CdSiN2 [P-6m2] / optB86b-vdW / volume 14.6 Å³ per atom
Zn₂GeSiN₄ [Pc, No. 7], under biaxial strain of +2.25% in the (001) plane / PBEsol / volume 11.1 Å³ per atom
iron cobalt nickel boride Fe₂CoNiB₂ [Fmm2, No. 42], under biaxial strain of +1.5% in the (001) plane / PET-OMat-S (machine-learned potential) / volume 9.0 Å³ per atom
CsNaSe [F-43m] / PBE+D3(BJ)+SOC / volume 38.0 Å³ per atom [measured: CsNaSe (P4/nmm): volume 33.56 Å³/atom (diffraction)]
intermetallic NiAuCu₂Sn₄ [P3m1, No. 156] / PBE / volume 19.8 Å³ per atom
Ni3Zn3Sn2 [Pmm2] / MACE-MPA-0 (machine-learned potential) / volume 14.9 Å³ per atom
CaFe2O4-type CaCo₂O₄, under uniaxial strain of +0.5% in the [100] direction / r²SCAN / volume 9.4 Å³ per atom
MnB8C6 [Imma] / PBE / volume 7.0 Å³ per atom